Calculations on a neutral Ni(In) center (11-fold site) in hexagonal In4Ni2Sc3 [P-6] (supercell of 27 atoms) with BEEF-vdW yield a DOS near E_F (about ±0.4 eV) of 0.551 states/eV per atom.
With MACE-MPA-0 (machine-learned potential), we obtain for In4GaAs4Sb [I-4m2] a Hill shear modulus of 20.70 GPa, a Hill-averaged Young's modulus of 54.57 GPa, a C11 of 82.86 GPa, a C12 of 23.67 GPa, a C13 of 42.65 GPa and a C33 of 66.47 GPa.
With HSE06, we obtain for the (100) surface of LiAg3Cl4 [I-42m] (8.7 Å film) a theoretical smallest direct gap of 3.542 eV.
Calculations on the (110) surface of RbKNaSb [F-43m] (14.4 Å film) with HISS yield a theoretical band-gap energy of 0.94 eV.
Calculations on Pb5Sn2S7 [P-1] with PET-OMat-S (machine-learned potential) yield a volume of 26.5 Å^3/atom.
With r2SCAN+SOC, we obtain for a 2D form of monoclinic MoTaS2Se2 [P2/m] (layer number N = 1) (remark: doubtful) a WF of 5.96 eV.
With HSE06, we obtain for rhombohedral Ca3GeN3 [R-3] an a of 9.181 Å and a c of 9.290 Å. Experimentally, it has a = 9.208, c = 9.268 Å (powder X-ray diffraction).
With PBEsol, we obtain for Sr6NbO8 [Fm-3m] a DOS near E_F (about ±0.4 eV) of 0.388 states/eV per atom.
With HSE06, we obtain for the (1 0 0) surface plane of tetragonal VK3O4 [I-42m] (8.3 Å thick layer) a surface energy σ of 0.46 J m⁻².
Calculations on a Co(Te) center (site 3 of 3) in α-As2Te3 [C2/m] (1/18 substitution) with HSE06 (remark: doubtful: it includes the strain energy of another functional's geometry) yield a ΔE_sub of 2.49 eV.
With optB88-vdW, we obtain for an In(Au) center in hexagonal AuBaGe [P6_3/mmc] (1/8 substitution) (remark: doubtful: it includes the strain energy of another functional's geometry) a ΔE_sub of 0.19 eV.
Calculations on tetragonal RuCaB [P4/nmm] with HSEsol yield a DOS near E_F (about ±0.4 eV) of 0.430 states/eV per atom.
With r2SCAN, we obtain for the (0 1 0) surface plane of monoclinic In3AuSr2 [Cm] (7.3 Å thick layer) a theoretical band-gap energy of 0.00 eV.
Calculations on the (1 0 0) surface plane of tetragonal GaZn2PN4 [I-4] (6.7 Å thick layer) with LDA (remark: doubtful: it includes the strain energy of another functional's geometry) yield a surface energy σ of 3.15 J m⁻².
Calculations on a Na(Mg) center (site 1 of 3) in wadsleyite (Mg2SiO4) [Imma] (1/8 substitution) with HSE06 yield a theoretical widest band gap in the vicinity of the Fermi level of 5.961 eV, a theoretical E_gap (HOMO-LUMO) of 0.000 eV, a net spin magnetic moment per cell of 1 Bohr magnetons and a max. atomic spin moment m_s of 0.271 Bohr magnetons. When undoped Mg2SiO4 (forsterite, Pnma) is measured, the band gap is 8.7 eV (300 K, normal-incidence specular reflectance).
Calculations on a neutral V(Ga) center (site 2 of 5) in tetragonal Ga7MgSr2 [P-4m2] (30-atom supercell, referenced to the pure elements) with r2SCAN-L (remark: doubtful: it includes the strain energy of another functional's geometry) yield a formation energy E_f of 0.64 eV.
Calculations on a 2D form of In2ZnSe4 with PBEsol yield a theoretical E_gap (HOMO-LUMO) of 0.000 eV.
With PBEsol, we obtain for a neutral Sc(Zn) center in orthorhombic VZnScO4 [Imma] (supercell of 28 atoms) a DOS near E_F (about ±0.4 eV) of 0.287 states/eV per atom, a spin polarization near E_F of 84.96 %, a net spin magnetic moment per cell of 8.986 Bohr magnetons and a max. atomic spin moment m_s of 1.681 Bohr magnetons.
With HSE06, we obtain for Cd substituting for Pt in PtTe2 [P-3m1] (1 in 9) a ΔE_sub of 1.54 eV.
With HSEsol, we obtain for a La(Ba) center in rhombohedral BaSi2 [R-3m] (1/8 substitution) (remark: doubtful) a DOS near E_F (about ±0.4 eV) of 0.183 states/eV per atom.
With BEEF-vdW, we obtain for a C(O) center (site 3 of 4) in orthorhombic VTaO5 [Pnma] (1/20 substitution) a theoretical widest band gap in the vicinity of the Fermi level of 0.993 eV and a theoretical E_gap (HOMO-LUMO) of 0.993 eV.
Calculations on a neutral V(Al) center (next to 9 Al and 3 Cu) in triclinic Al2CuTi [P1] (36-atom supercell, referenced to the pure elements) with r2SCAN yield a formation energy E_f of 1.46 eV.
With PBEsol, we obtain for a Mn(Fe) center in hexagonal FeSc6Te2 [P-62m] (doped with 16.7% manganese) a DOS near E_F (about ±0.4 eV) of 1.011 states/eV per atom, a spin polarization near E_F of 0.46 %, a net spin magnetic moment per cell of 0.367 Bohr magnetons and a max. atomic spin moment m_s of 0.434 Bohr magnetons.
With HSE06, we obtain for a Sb(Pb) center (site 3 of 4) in monoclinic ordered PbSe0.25Te0.75 [Pm] (1/16 substitution) a theoretical widest band gap in the vicinity of the Fermi level of 0.523 eV and a theoretical E_gap (HOMO-LUMO) of 0.000 eV.
With PBEsol, we obtain for the (0 1 0) surface plane of monoclinic SnRuLa3 [P2_1/m] (3.6 Å thick layer) a surface energy σ of 1.04 J m⁻².
Calculations on orthorhombic IrGe [Pnma] with r2SCAN yield a volume of 15.7 Å^3/atom. Experiment gives it a volume of 15.37 Å³/atom (diffraction).
Calculations on the (001) surface of HfW2TiO8 [Immm] (10.3 Å film) with PBEsol (remark: doubtful: this method may have relaxed the cell to another structure than the given one) yield a surface energy σ of 1.20 J m⁻².
Calculations on trigonal RhPCl2 [P3m1] with PET-OMat-S+D3(BJ) (machine-learned potential) yield a volume of 19.7 Å^3/atom.
Calculations on the (0 0 1) surface plane of monoclinic Al2PdLa2 [C2/m] (9.2 Å thick layer) with r2SCAN+SOC (remark: doubtful: it includes the strain energy of another functional's geometry) yield a surface energy σ of 1.00 J m⁻².
With HSE06, we obtain for the (10-11) surface plane of rhombohedral SnCaO3 [R-3] (13.6 Å thick layer) a surface energy σ of 1.36 J m⁻².
With MACE-MPA-0 (machine-learned potential), we obtain for Ag substituting for Pd (site 1 of 2) in TiAl3-type Pd3In [I4/mmm] (1 in 24) a ΔE_sub of 0.28 eV.
Calculations on a neutral V(Po) center in tetragonal AuRb5O2Po [P4/mmm] (36-atom supercell, referenced to the pure elements) with r2SCAN yield a formation energy E_f of 3.84 eV.